{"formula": "HfMoZr4N6", "sg": "Pm", "case": "+2.4% uniaxial strain along [001]", "xc": "r2SCAN+rVV10", "volume [Å³ per atom]": 11.7}
{"formula": "C2H2BClF3N", "sg": "P-1", "case": "at 0.5 GPa", "lab value": "C2H2BClF3N (P-1) at ambient pressure: volume = 12.98 Å³/atom (173 K, diffraction)", "xc": "r2SCAN+D3(BJ)-ATM", "volume [Å³ per atom]": 11.8}
{"formula": "Nb5Cu", "sg": "P4/mmm", "xc": "BEEF-vdW", "volume [Å³ per atom]": 17.3}
{"formula": "Cu2ZnSiSe2Te2", "sg": "C2", "xc": "PET-OMAD-S+D3(BJ) (machine-learned potential)", "volume [Å³ per atom]": 22.5}
{"formula": "Pb₂ZnF₆", "sg": "I4/mmm", "xc": "DFT-HSE06", "volume [Å³ per atom]": 14.2}
{"formula": "ordered ScBiTe₀.₅Se₀.₅", "sg": "P4mm", "case": "-1% biaxial strain in the (100) plane", "xc": "DFT-PBEsol", "volume [Å³ per atom]": 25.1}
{"formula": "Ba4Sr3MgGe4", "sg": "Pm", "case": "+0.75% biaxial strain in the (001) plane", "xc": "DFT-HSE06", "volume [Å³ per atom]": 35.0}
{"formula": "TiMo₂S₆", "sg": "Cm", "case": "+1% biaxial strain in the (100) plane", "xc": "r2SCAN+D3(BJ)", "volume [Å³ per atom]": 18.3}
{"formula": "Pb5SnS5Se", "sg": "Pm", "xc": "PET-MAD-S 1.6 (machine-learned potential)", "volume [Å³ per atom]": 27.2}
{"formula": "TiW₂AlC₂", "sg": "P6₃/mmc", "xc": "SevenNet-l3i5 (machine-learned potential)", "volume [Å³ per atom]": 12.5}
{"formula": "ordered CuInTe₁.₅S₀.₅", "sg": "C2", "case": "+1.6% uniaxial strain along [001]", "xc": "DFT-HSE06", "volume [Å³ per atom]": 28.2}
{"formula": "Ni₂AgAl₃", "sg": "P3m1", "xc": "EAM (force field)", "remark": "doubtful: it relaxed to a cell whose proportions differ from the given one's by over 8%", "volume [Å³ per atom]": 15.0}
{"formula": "Pb₄MgS₅", "sg": "I4", "xc": "DFT-r2SCAN", "volume [Å³ per atom]": 25.2}
{"formula": "Y₃Ge₇", "sg": "Cmmm", "case": "+3.6% biaxial strain in the (001) plane", "xc": "DFT-PBEsol", "volume [Å³ per atom]": 20.7}
{"formula": "manganese tetraboride", "sg": "Immm", "case": "+1.5% biaxial strain in the (001) plane", "lab value": "unstrained MnB4 (C2/m): volume = 7.33 Å³/atom (diffraction)", "xc": "DFT-PBEsol", "volume [Å³ per atom]": 7.4}
{"formula": "chi-WCo₃", "lab value": "volume = 11.69 Å³/atom (diffraction)", "xc": "HISS", "remark": "doubtful: the run may have ended in a false, metastable or unconverged electronic or spin state", "volume [Å³ per atom]": 13.2}
{"formula": "Y₃ScO₆", "sg": "R3", "xc": "r2SCAN+D3(BJ)-ATM", "volume [Å³ per atom]": 13.7}
{"formula": "Ca₃BiClBr₂", "sg": "P4/mmm", "xc": "DFT-PBEsol", "volume [Å³ per atom]": 31.5}
{"formula": "WRh₂Al", "sg": "P4/mmm", "case": "+2% biaxial strain in the (100) plane", "xc": "DFT-r2SCAN", "volume [Å³ per atom]": 14.3}
{"formula": "W₂TiS₅Te", "sg": "Cm", "xc": "GFN1-xTB (tight binding)", "remark": "doubtful: it relaxed to a cell whose proportions differ from the given one's by over 8%", "volume [Å³ per atom]": 17.2}
{"formula": "SnZrO3", "sg": "Amm2", "case": "-0.5% biaxial strain in the (010) plane", "xc": "DFT-HSE06", "volume [Å³ per atom]": 14.4}
{"formula": "L10 AuCu", "case": "-0.8% uniaxial strain along [110]", "lab value": "unstrained AuCu (P4/mmm): volume = 14.39 Å³/atom (diffraction)", "xc": "DFT-r2SCAN", "volume [Å³ per atom]": 14.5}
{"formula": "Nb₂Rh₂AlSb", "sg": "I4̄2d", "xc": "DFT-PBEsol", "volume [Å³ per atom]": 18.4}
{"formula": "Pb₄SnSe₂Te₃", "sg": "R3̄m", "xc": "PET-OMat-S (machine-learned potential)", "volume [Å³ per atom]": 32.7}
{"formula": "NpSbSe", "sg": "P4/nmm", "xc": "DFT (LDA)", "volume [Å³ per atom]": 23.0}
{"formula": "ordered HgSe₀.₈Te₀.₂", "sg": "P3m1", "xc": "SevenNet-l3i5 (machine-learned potential)", "volume [Å³ per atom]": 32.2}
{"formula": "C23H25NO4", "sg": "P-1", "case": "at 2 GPa", "lab value": "C23H25NO4 (P-1) at ambient pressure: volume = 9.66 Å³/atom (173 K, diffraction)", "xc": "HSE06+D3(BJ)", "remark": "doubtful: the cell isn't fully relaxed", "volume [Å³ per atom]": 8.2}
{"formula": "Cs₂InSb", "sg": "P2₁/m", "case": "+1% uniaxial strain along [010]", "xc": "PET-OMAD-S (machine-learned potential)", "volume [Å³ per atom]": 46.8}
{"formula": "Pt₂Al₃", "sg": "P3̄m1", "case": "+2% uniaxial strain along [11-20]", "xc": "EAM (force field)", "remark": "doubtful: it relaxed to a cell whose proportions differ from the given one's by over 8%", "volume [Å³ per atom]": 16.4}
{"formula": "SrCaZr₃O₈", "sg": "Cm", "xc": "DFT-PBEsol", "volume [Å³ per atom]": 14.6}
{"formula": "ordered Mg₀.₈Zn₀.₂Te", "sg": "R3m", "xc": "PET-OMAD-S (machine-learned potential)", "volume [Å³ per atom]": 32.2}
{"formula": "AlCoAg₁₄", "sg": "Cmmm", "xc": "PET-OMat-S (machine-learned potential)", "volume [Å³ per atom]": 17.2}